Computed values

DFT-PBE predicts that the (001) surface of alpha-ZnP2 (P43212) (18.4 Å film) has an ionization potential of 4.94 eV. DFT-PBE predicts that TaNb$_3$ (No. 225) has a DOS within ~0.2 eV of E$_F$ of 1.506 states/eV per atom and an average band velocity magnitude at E$_F$ of 5.219 10⁵ m/s. revPBE predicts that a neutral missing Al atom in Ba$_2$AlTaO$_6$ (barium aluminum tantalate) (No. 123) (40-atom supercell, referenced to the pure elements) (remark: doubtful: it includes the strain energy of another functional's geometry) has a formation enthalpy of 9.96 eV. DFT-r2SCAN gives a neutral N vacancy (next to 2 Al and 2 Ga) in ScGa3Al2N6 (Cm) (36-atom cell) a mean radial shift ⟨Δr⟩ of the defect's first neighbours (negative if inward) of -0.018 Å and a maximum host-atom displacement of 0.176 Å. DFT-PBEsol gives a neutral Zr-on-Sn antisite defect in Zr$_3$Sn (No. 225) (32-atom supercell) a mean radial shift ⟨Δr⟩ of the defect's first neighbours (negative if inward) of 0.022 Å and a maximum host-atom displacement of 0.034 Å. DFT-r2SCAN gives H on the O site in bixbyite gallium oxide (1-in-24 replacement) a unit-cell parameter a of 9.313 Å, a mean dopant–neighbour distance over the 4 closest atoms of 2.113 Å and a change in average atomic volume of 1.582 %. DFT-PBEsol gives a neutral missing Ge atom (next to 4 Si) in SnGe$_5$Si$_2$ (No. 156) (32-atom supercell) a DOS within ~0.4 eV of E$_F$ of 0.196 states/eV per atom. DFT-PBEsol gives WMoSi$_4$ (100) (No. 12) (15.7 Å slab) a WF of 4.54 eV. PET-MAD-S 1.6 (machine-learned potential) gives Hf2Te3S3 (Pm) (remark: doubtful: it includes the strain energy of another functional's geometry) a ΔH$_f$ of -0.97 eV atom⁻¹. MACE-MPA-0+D3(BJ) (machine-learned potential) gives HfSiO4 (Pmn21) a Hill shear modulus of 127.1 GPa, an E$_{VRH}$ of 323.4 GPa, a Poisson's ratio (Voigt–Reuss–Hill average) of 0.273, a polycrystalline longitudinal elastic wave velocity v$_l$ of 7.392 km/s, a speed of sound (shear waves, polycrystal) of 4.132 km/s and a Debye temperature Θ$_D$ from the average sound velocity of 634.3 K. When HfSiO4 (I41/amd) is measured, the Young's modulus is 297 GPa (powder, nanoindentation). DFT-r2SCAN gives Ni on the Au site in LiAuF$_6$ (lithium hexafluoroaurate) (No. 148) (1-in-4 replacement) (remark: doubtful) a unit-cell parameter a of 4.933 Å. DFT-PBEsol gives the (11$\bar{2}$0) facet of Al$_2$O$_3$ (alumina) (No. 148) (9.6 Å slab) an ionization potential of 7.34 eV. DFT (LDA) predicts that a neutral missing Al atom in ScAlN$_2$ (No. 187) (48-atom supercell) has a mean radial shift ⟨Δr⟩ of the defect's first neighbours (negative if inward) of 0.334 Å and a maximum host-atom displacement of 0.419 Å. DFT-PBEsol gives the (110) surface of Ru2FeSn (Fm-3m) (4.3 Å film) a DOS within ~0.2 eV of E$_F$ of 1.432 states/eV per atom, a spin polarisation near the Fermi level of 19.46 % and a largest local magnetic moment (spin contribution) of 2.529 μB. DFT-PBEsol gives ScGaAl$_2$N$_4$ (No. 8) a unit-cell parameter a of 11.74 Å, a b of 3.220 Å and a c-axis lattice parameter of 5.584 Å. rVV10 gives P on the C site in 3C-silicon carbide (No. 216) (1-in-16 replacement) (remark: doubtful) a total spin magnetic moment of the cell of 0.327 μB and a largest local magnetic moment (spin contribution) of 0.003 μB. DFT-PBE gives the (110) facet of NbAs$_2$ (niobium diarsenide) (No. 12) (12.4 Å slab) a WF of 4.97 eV. PET-OMAD-S (machine-learned potential) predicts that Sb on the Ge site (site 6 of 7) in SnGe$_7$ (No. 160) (1-in-28 replacement) has a ΔE$_{sub}$ of 0.53 eV. DFT-PBEsol gives Hf$_3$Zr$_3$SiC$_2$N$_3$ (010) (No. 8) (15.0 Å slab) a WF of 3.01 eV. DFT-PBE gives Ti$_2$HfCN$_2$ (010) (No. 44) (4.3 Å slab) a DOS within ~0.2 eV of E$_F$ of 0.438 states/eV per atom. DFT-r2SCAN predicts that Hg on the Al site in Ta$_4$AlC$_3$ (No. 194) (12.5% Hg doping) has a DOS within ~0.4 eV of E$_F$ of 0.261 states/eV per atom. PBE+D3(BJ) gives a sheet of HfSeTe (P3m1) (3 layers) (remark: doubtful) a WF of 4.84 eV. DFT-PBE gives the (110) surface of Ge (Ia-3) (7.3 Å film, hydrogen-capped) an EA of 3.83 eV. DFT-PBE gives YSc$_2$AlN$_4$ (No. 10) (remark: doubtful: the cell and its end members may not have kept one structure) a mixing enthalpy with respect to Cmmm YSc$_3$N$_4$ and Cmmm YAl$_3$N$_4$ of 76.15 meV/atom. DFT-HSE06 gives InGa$_2$SbAs$_2$ (11$\bar{2}$0) (No. 156) (8.6 Å slab) a calculated band gap of 1.52 eV. rev-vdW-DF2 predicts that an ultrathin sheet of HfPtS$_4$ (No. 10) (1-layer slab) (remark: doubtful: the cell's symmetry or starting geometry may have kept it from a lower structure) has an ionization potential of 6.19 eV. HSEsol predicts that a sheet of ScSnSbTe4 (R3m) (1 layer) has a calculated band gap of 0.83 eV. SevenNet-l3i5 (machine-learned potential) gives a neutral missing Al atom in MgZnAl$_4$O$_8$ (No. 216) (28-atom supercell, referenced to the pure elements) a formation enthalpy of 11.28 eV. RPBE predicts that the (11-20) surface of HgZnTe2 (R3m) (8.9 Å film) has a calculated band gap of 1.31 eV. DFT-PBE gives PtIn$_2$ (111) (No. 225) (18.7 Å slab) an average nearest-neighbor distance of 2.792 Å, a film thickness (nucleus to nucleus) of 16.81 Å and a closest atom–atom distance of 2.778 Å. optB88-vdW gives MnP-type platinum silicide (100) (8.4 Å slab) (remark: doubtful: it includes the strain energy of another functional's geometry) a surface energy σ of 1.69 J/m². DFT-r2SCAN predicts that an ultrathin sheet of Hf$_2$S$_2$TeSe has an EA of 5.13 eV.